Calculations on SrAu (Pm-3m) with r²SCAN yield a mean atomic volume of 27.5 A^3/atom. Experimentally, SrAu (P21/m) has a volume of 29.10 Å³/atom (diffraction).

With r²SCAN, we obtain for NaN3 (I4/mcm) a low-frequency dielectric constant of 8.0. Experimentally, NaN3 (R-3m) has a static permittivity of 6.4.

Calculations on K3TaSe4 (I-43m) with r2SCAN+rVV10 yield a mean atomic volume of 31.3 A^3/atom.

With DD-RSH-CAM with spin-orbit coupling, we obtain for AgSbP2Se6 (P2_1) a calculated electronic band gap of 1.81 eV.

Calculations on ilmenite cobalt titanate with r2SCAN+U yield a maximum local moment m_max of 2.59 μ_B, a magnetization of 0.00 T and a FM stabilisation energy against the most favourable competing order of -3 meV per magnetic atom. Experimentally, CoTiO3 (R-3) has an ordered moment of 3.08 μB (ilmenite, for Co, 1.5 K, neutron powder diffraction).

Calculations on KW2O6 (Fm-3m) with r²SCAN yield a D_calc of 7.27 g cm⁻³, a formation energy with respect to competing phases of 30 meV per atom, a cohesive energy of the solid of 6.10 eV per atom and an electronic density of states at the Fermi level N(EF) of 0.15 per eV per atom.

With BEEF-vdW against the same mixture, we obtain for Au8PbSi (P-42m) (compare: mixture) (remark: relaxed again to a volume 8% larger than its try's) a BEEF-vdW decomposition energy ΔEd (compound minus competing-phase mixture) of 150 meV per atom.

With HSE, we obtain for CaBr2·H2O (Imm2) a calculated smallest direct band-gap energy Eg,dir of 5.63 eV.

With r²SCAN, we obtain for HfSiO4 (I41/amd) an effective mass of electrons of 2.53 m0.

Calculations on Cs2GeCl4 (Pnma) with r2SCAN+rVV10 yield a mean atomic volume of 33.1 A^3/atom.

Calculations on Sr2Pt (Pnma) (wavelength: 633, thickness: 10) with r2SCAN, from the optical spectrum yield an intraband plasma frequency of 2.05 eV.

With r2SCAN, averaged at 300 K, we obtain for NaLiAg2O2 (Ibam) a mean hole effective mass mh* of 0.77 m0.

Calculations on SrB6 (strontium hexaboride) (Pm-3m) with r²SCAN yield an enthalpy of formation of -0.53 eV per atom. Experiment gives it a formation enthalpy of -50.4 kcal/mol (298 K).

With r²SCAN, we obtain for LiMg2In (Fm-3m) a D_calc of 3.43 g cm⁻³, a formation energy with respect to competing phases of -3 meV per atom, a cohesive energy of the solid of 2.05 eV per atom and an electronic density of states at the Fermi level N(EF) of 0.27 per eV per atom.

With r²SCAN, we obtain for Rh4ZnB3 (Pmmm) an rms Fermi velocity of 6.01 10⁵ m/s.

With G0W0 with spin-orbit coupling, we obtain for Ca2ScSbO6 (P2_1/c) a calculated electronic band gap of 6.69 eV.